## Hf2 La2 N5 Ta2 in R-3m, #166
DFT (r2SCAN) results
density: 11.54 g/cm³
energy above competing phases: 43 meV/atom
cohesive energy: 7.03 eV/atom
states at Fermi level: 0.29 per eV per atom

## CoF3 in Fd-3m
r2SCAN+rVV10 results
density: 3.05 g/cm³
energy above competing phases: 50 meV/atom
cohesive energy: 4.04 eV/atom
lab value: CoF3 (R-3c): cohesive energy 3.77 eV per atom (heats of formation); CoF3 (phase not stated): density 3.88 g/cm³ (hexagonal crystals)

## Dy4MgSb5 in I4/m
DFT (r2SCAN) results
density: 7.28 g/cm³
energy above competing phases: 87 meV/atom
states at Fermi level: 0.33 per eV per atom

## lithium periodate in I4_1/a, #88
DFT (r2SCAN) results
volume: 12.4 Å³ per atom
lab value: LiIO4 (P21/c): volume 14.40 Å³/atom (diffraction)

## C1 Ni3 W1 in Pm-3m, #221
DFT-PBE results
largest atomic moment: 0.72 μB
magnetisation: 0.33 T
size of the spin polarisation at Fermi level: 36 %
lead of parallel spins over the best other order: 20 meV per magnetic atom

## As1 Cl1 Te1 in P6_3mc, #186
r2SCAN+D4 results
volume: 27.0 Å³ per atom

## CsNi(SeH)Se in P21/m
DFT (r2SCAN) results
magnetic moment: 0.00 μB per atom

## C4 N6 in Cmce, #64
r2SCAN+rVV10 results
formation energy: 0.68 eV per atom

## Be2 O5 Sr3 in P2_1/c, #14
DD-r2SCANH with spin-orbit coupling results
excess of the least direct gap over the band gap by DD-r2SCANH: 0.08 eV

## F6 Li1 Na1 Ni2 in R3, #146
r2SCAN+U results
density: 3.97 g/cm³
energy above competing phases: 28 meV/atom

## PbBrCl in P-62m
GLLB-SC results
computed excess of the least direct gap over the band gap in GLLB-SC: 0.00 eV

## N2 Ni1 W1 in P6_3/mmc, #194
DFT (r2SCAN) results
shear modulus: 160.4 GPa
Young's modulus: 408 GPa

## Cl5 Rb1 Sn2 in I4/mcm, #140
r2SCAN+rVV10, averaged at 300 K results
mean hole mass: 1.86 mₑ

## Cu1 Lu2 P1 S2 in C2, #5
DFT (r2SCAN) results
density: 6.94 g/cm³
energy above competing phases: 44 meV/atom
cohesive energy: 5.31 eV/atom

## Cs1 Cu1 F5 Tl2 in P4/mbm, #127
DFT (r2SCAN) results
remark: the magnetic order is undecided
magnetic moment: 0.11 μB per atom

## BaMnF4 in Cmc21
DFT (r2SCAN) results
computed least direct gap: 3.45 eV

## Ca1 Co2 Mn1 O6 in Cmcm, #63
r2SCAN+U results
formation energy: -1.91 eV per atom

## FeRhSbO6 in P42nm, double counting: following, kelvin: 600
PBEsol+DMFT at 600 K results
magnetic ions' share of the states at the poorer edge of that gap: 0.0 %

## Mo1 O4 Pt1 in C2/c, #15
DFT (r2SCAN) results
shear modulus: 44 GPa
Young's modulus: 110 GPa

## Li4Ca2MgSi2N6 in C2/m
DFT (r2SCAN) results
magnetic moment: 0.00 μB per atom

## Hg2 Na1 in P6/mmm, #191
DFT (r2SCAN) results
density: 9.67 g/cm³
energy above competing phases: -35 meV/atom
cohesive energy: 0.94 eV/atom
states at Fermi level: 0.32 per eV per atom
lab value: density 9.94 g/cm³ (modified AlB2 type)

## BaAu2SiS4 in C2221
HSEsol results
formation energy: -0.97 eV per atom

## S3 Sc1 Y1 in Pnma, #62
r2SCAN, on the structure from HSEsol, of the electrons alone, at long wavelengths results
refractive index in r2SCAN: 2.713
birefringence in r2SCAN: 0.084

## α-lithium nitride
derived from the RPA on formation and cohesion (on PBEsol's orbitals) results
formation energy per N atom by the RPA: -1.72 eV

## Co2 Cs4 F12 K1 in P4/mmm, #123
r2SCAN+U results
computed least direct gap: 1.15 eV

## Li2 Pa1 Se3 in Immm, #71
r2SCAN+rVV10 results
magnetic moment: 0.00 μB per atom

## B1 Ca3 N3 in P4/mmm, #123
r2SCANh results
computed least direct gap: 1.44 eV
density: 2.82 g/cm³
energy above competing phases: -50 meV/atom

## chromium thiophosphate in C2/m, #12
DFT-PBE results
largest atomic moment: 2.62 μB
magnetisation: 0.24 T
lead of parallel spins over the best other order: 0.0 meV per magnetic atom

## Mn2MoF7 in P-1
r2SCAN+U results
largest atomic moment: 4.08 μB
magnetisation: 0.00 T
lead of parallel spins over the best other order: -12 meV per magnetic atom

## Tl2Hg6Te7 in P-421m
a Pourbaix diagram (r2SCAN, with tabulated energies of ions and oxides) results
largest share of its atoms other than O and H that dissolve or leave as gas at pH 7 from −0.7 to 0.7 V: 60 %
volume of the solids with oxygen that it turns into where it is least stable at pH 7 from −0.7 to 0.7 V, over its own: 0.0
largest driving force to decompose in water at pH 7 from −0.7 to 0.7 V: 0.38 eV per atom

## rubidium tellurite in P-3m1, #164
hybrid DFT (HSE06) results
computed band gap: 4.82 eV

## SrYFeO4 in P4/nmm
r2SCAN+U results
formation energy: -2.91 eV per atom